DFT results

We ran DFT (r2SCAN) on hcp Ti and found that its electronic DOS in a window of about ±0.2 eV centered on the Fermi energy is 0.897 states/eV per atom and its Fermi velocity averaged over the Fermi surface is 3.173 10⁵ m/s.
When TaMoN2 (#44) is calculated with DFT (PBE), the electronic DOS in a window of about ±0.2 eV centered on the Fermi energy is 0.357 states/eV per atom and the Fermi velocity averaged over the Fermi surface is 4.854 10⁵ m/s.
We ran DFT (PBEsol) on PtNi3Si4 (Pm) (+0.5% biaxial strain in the (001) plane) and found that its electronic DOS in a window of about ±0.2 eV centered on the Fermi energy is 0.282 states/eV per atom, its total energy per atom referenced to zero strain is 0.582 meV/atom and its mean biaxial stress (tension positive) is 1.446 GPa.
When NiFe (#123) is calculated with DFT-LDA, the electronic DOS in a window of about ±0.2 eV centered on the Fermi energy is 1.255 states/eV per atom, the near-EF spin polarization is -26.62 % and the largest single-site spin moment (m_max) is 2.204 μB. Experiment gives NiFe (alloy, Fm-3m) an ordered moment of 2.6 μB (for Fe, neutron diffuse scattering).
We ran r2SCAN+D4 on Ca3Ga (#225) (pressure: 4 GPa) and found that its electronic DOS in a window of about ±0.2 eV centered on the Fermi energy is 0.703 states/eV per atom and its Fermi velocity averaged over the Fermi surface is 3.554 10⁵ m/s.
When TaSi3C4 (#156) is calculated with DFT-LDA, the electronic DOS in a window of about ±0.2 eV centered on the Fermi energy is 0.365 states/eV per atom.
We ran LAK on TaNb2C3 (#164) and found that its electronic DOS in a window of about ±0.2 eV centered on the Fermi energy is 0.320 states/eV per atom.
When Ge2Mn2O5 (#164) is calculated with vdW-DF, the electronic DOS in a window of about ±0.2 eV centered on the Fermi energy is 0.469 states/eV per atom, the near-EF spin polarization is -60.07 % and the largest single-site spin moment (m_max) is 2.749 μB.
When Cr3TlB4 (#47) is calculated with DFT (PBE), the electronic DOS in a window of about ±0.2 eV centered on the Fermi energy is 0.582 states/eV per atom, the near-EF spin polarization is -0.20 % and the largest single-site spin moment (m_max) is 0.585 μB.
We ran LDA+SOC on AlNbRu6 (#123) ((001)-plane biaxial strain: +3.6%) and found that its electronic DOS in a window of about ±0.2 eV centered on the Fermi energy is 1.437 states/eV per atom.
When Pt2Ni2SiGe3 (Pm) (+3.38% shear strain between [001] and [010]) is calculated with DFT (PBEsol), the electronic DOS in a window of about ±0.2 eV centered on the Fermi energy is 0.348 states/eV per atom, the total energy per atom referenced to zero strain is 3.144 meV/atom and the shear stress σs is 2.127 GPa.
We ran DFT (PBE) on MnFe4Pt2Ni3 (Pm) (-0.5% uniaxial strain along [010]) and found that its electronic DOS in a window of about ±0.2 eV centered on the Fermi energy is 0.708 states/eV per atom, its near-EF spin polarization is -40.94 %, its largest single-site spin moment (m_max) is 3.335 μB, its total energy per atom referenced to zero strain is 0.255 meV/atom and its tension-positive uniaxial stress is -1.111 GPa.
When Si7C (#215) ((111)-plane biaxial strain: -0.8%) is calculated with optB88-vdW, the electronic DOS in a window of about ±0.2 eV centered on the Fermi energy is 0.039 states/eV per atom.
When a 2D sheet of Ta2PdSe6 (in-plane uniaxial ε = -0.8%, ⊥ shortest lattice translation) is calculated with DFT (PBEsol), the electronic DOS in a window of about ±0.2 eV centered on the Fermi energy is 0.172 states/eV per atom, the total energy per atom referenced to zero strain is 0.592 meV/atom and the uniaxial stress as force per unit width (positive for tension) is -0.642 N/m.
When L12 VPd3 is calculated with DFT-LDA (remark: not the ground state), the electronic DOS in a window of about ±0.2 eV centered on the Fermi energy is 1.210 states/eV per atom, the Fermi velocity averaged over the Fermi surface is 2.209 10⁵ m/s, the near-EF spin polarization is 89.00 % and the largest single-site spin moment (m_max) is 1.431 μB.
We ran DFT (PBEsol) on PdNi2 (#164) (+2% [0001] uniaxial strain, lateral dimensions fixed) (remark: doubtful: the run may have ended in a false, metastable or unconverged electronic or spin state) and found that its electronic DOS in a window of about ±0.2 eV centered on the Fermi energy is 1.253 states/eV per atom, its Fermi velocity averaged over the Fermi surface is 2.683 10⁵ m/s, its largest single-site spin moment (m_max) is 0.001 μB, its total energy per atom referenced to zero strain is 51.42 meV/atom and its tension-positive uniaxial stress is 36.76 GPa.
When La2NiSiS6 (#123) (pressure: 10 GPa) is calculated with DFT (PBEsol), the electronic DOS in a window of about ±0.2 eV centered on the Fermi energy is 0.291 states/eV per atom.
When ordered PbGe0.5Si2.5 (#8) is calculated with PBE+rVV10L (remark: doubtful), the electronic DOS in a window of about ±0.2 eV centered on the Fermi energy is 0.099 states/eV per atom.
When WSiC2 (#160) is calculated with DFT (PBE), the electronic DOS in a window of about ±0.2 eV centered on the Fermi energy is 0.396 states/eV per atom and the Fermi velocity averaged over the Fermi surface is 3.400 10⁵ m/s.
When ordered InP0.5Sb0.5 (#160) (pressure: 8 GPa) is calculated with DFT (PBEsol) (remark: doubtful), the electronic DOS in a window of about ±0.2 eV centered on the Fermi energy is 0.042 states/eV per atom.
When a 2D sheet of NbWS2Se2 (+1.5% in-plane biaxial strain) is calculated with DFT (PBE), the electronic DOS in a window of about ±0.2 eV centered on the Fermi energy is 0.496 states/eV per atom, the total energy per atom referenced to zero strain is 4.052 meV/atom and the mean in-plane 2D stress (positive = tensile) is 1.361 N/m.
When ordered Ni3Ge0.5Si0.5 (#123) ((001)-plane biaxial strain: -2%) is calculated with DFT-LDA (remark: doubtful: the average over energy may be far from the value at the Fermi level itself, and can even change the other way), the electronic DOS in a window of about ±0.2 eV centered on the Fermi energy is 0.443 states/eV per atom.
We ran DFT (r2SCAN) on Hf2ZrS6 (#71) and found that its electronic DOS in a window of about ±0.2 eV centered on the Fermi energy is 0.091 states/eV per atom.
We ran DFT (PBE) on PtAgSn2 (#164) and found that its electronic DOS in a window of about ±0.2 eV centered on the Fermi energy is 0.404 states/eV per atom, its Fermi velocity averaged over the Fermi surface is 8.439 10⁵ m/s, its G_VRH is 22.83 GPa, its polycrystalline Young's modulus (Hill) is 62.45 GPa, its stiffness matrix element C11 is 101.7 GPa and its stiffness matrix element C12 is 73.28 GPa.